When BaNiO6SrW (F-43m, cubic) (+0.8% axial strain in the [001] direction) is calculated with PBEsol, the volume is 12.5 Å³ per atom. We ran PET-OMat-S (machine-learned potential) on O2Zr (P4_2/nmc, tetragonal) and found that its volume is 11.6 Å³ per atom. Experimentally, O2Zr (P42/nmc) has a volume of 11.13 Å³/atom (diffraction). When AlB2-type B2Mg (+4.5% axial strain in the [1-100] direction) is calculated with PBEsol+D3(BJ), the volume is 9.5 Å³ per atom. Measurements on unstrained B2Mg (P6/mmm) find a volume of 9.68 Å³/atom (diffraction). We ran PBEsol on WMoO6 (Imma) and found that its volume is 13.9 Å³ per atom. We ran PBE on CGa4 (R-3m, rhombohedral) and found that its volume is 16.3 Å³ per atom. We ran PBE on N5Nb3 (Cmcm, orthorhombic) (+3.6% axial strain in the [100] direction) and found that its volume is 13.1 Å³ per atom. We ran LDA on SiGe (Cm) and found that its volume is 20.6 Å³ per atom. When Mo2N3W (Cmc2_1, orthorhombic) (P = 2.5 GPa) is calculated with PET-MAD-S 1.6 (machine-learned potential), the volume is 9.9 Å³ per atom. When HgSSeZn (R3m, rhombohedral) (P = 2 GPa) is calculated with optB88-vdW, the volume is 23.7 Å³ per atom. When GeO6Si2 (C222, orthorhombic) (P = 20 GPa) is calculated with PBEsol, the volume is 9.8 Å³ per atom. When Fe4In2NbTa (R-3m, rhombohedral) ((0001) in-plane biaxial strain of -1.2%) is calculated with PET-OMAD-S (machine-learned potential), the volume is 13.6 Å³ per atom. We ran SevenNet-l3i5 (machine-learned potential) on β-NOTa (P2_1/c, monoclinic) (+3% axial strain in the [100] direction) and found that its volume is 11.0 Å³ per atom. Experimentally, unstrained NOTa (P21/c) has a volume of 10.66 Å³/atom (diffraction). We ran MACE-MPA-0 (machine-learned potential) on Cd3SSe2 (Cm) and found that its volume is 28.9 Å³ per atom. We ran PBE+D3(BJ) on MoS2Se2W (P-6m2, hexagonal) ((0001) in-plane biaxial strain of +2%) and found that its volume is 19.1 Å³ per atom. We ran r²SCAN+rVV10 on BN (Fmm2) (-2.4% biaxial strain in the (010) plane) and found that its volume is 8.4 Å³ per atom. In experiments on unstrained BN (F-43m), the volume is 5.91 Å³/atom (diffraction). When AlB2-type B2Ta (P6/mmm, hexagonal) ((0001) in-plane biaxial strain of +0.75%) is calculated with PBE, the volume is 9.3 Å³ per atom. When unstrained B2Ta (P6/mmm) is measured, the volume is 8.93 Å³/atom (diffraction). When AlGa2NSb2 (I-4m2, tetragonal) ((110) in-plane biaxial strain of +2%) is calculated with PET-MAD-S 1.6 (machine-learned potential), the volume is 22.5 Å³ per atom. When BeMnV (Ama2, orthorhombic) ((001) in-plane biaxial strain of +0.5%) is calculated with PBEsol, the volume is 10.5 Å³ per atom. We ran rev-vdW-DF2 on TaSnS2Te2 (P-6m2) and found that its volume is 24.5 Å³ per atom. When HfN4Nb2V (P2/m, monoclinic) ((100) in-plane biaxial strain of -0.8%) is calculated with PBE, the volume is 10.4 Å³ per atom. When Ba2HfO6Zr (P4/mmm, tetragonal) is calculated with PBEsol, the volume is 14.5 Å³ per atom. When GeS (P6_3/mmc, hexagonal) is calculated with r2SCAN, the volume is 20.2 Å³ per atom. As measured, GeS (Pnma) has a volume of 20.48 Å³/atom (diffraction). We ran LDA on MgTe3Zn2 (Imm2, orthorhombic) and found that its volume is 28.8 Å³ per atom. We ran PBE on wurtzite BeSe and found that its volume is 17.5 Å³ per atom. When S4SnTi (P-3m1, trigonal) is calculated with LDA, the volume is 19.6 Å³ per atom. When PbZnHgTe3 (Imm2) is calculated with r2SCAN, the volume is 36.6 Å³ per atom. We ran PBE+D3(BJ) on AlCu (Pmmn) (+3.6% biaxial strain in the (010) plane) and found that its volume is 13.4 Å³ per atom. In experiments on unstrained AlCu (C2/m), the volume is 14.03 Å³/atom (diffraction). We ran r²SCAN+D3(BJ)-ATM on C2SiTi (R3m, rhombohedral) (+1.6% axial strain in the [0001] direction) and found that its volume is 11.7 Å³ per atom. When AgLiSe (P4/nmm, tetragonal) ((001) in-plane biaxial strain of -1%) is calculated with PBE, the volume is 18.2 Å³ per atom. When S4Se4TaW3 (P3m1, trigonal) is calculated with GFN1-xTB (tight binding), the volume is 17.8 Å³ per atom. When Al4AuCu (Cccm, orthorhombic) (-2.4% axial strain in the [100] direction) is calculated with PBEsol, the volume is 15.6 Å³ per atom. We ran SevenNet-l3i5 (machine-learned potential) on LaO4Ta (Cmc2_1, orthorhombic) and found that its volume is 14.1 Å³ per atom. Experiment gives it a volume of 13.72 Å³/atom (diffraction).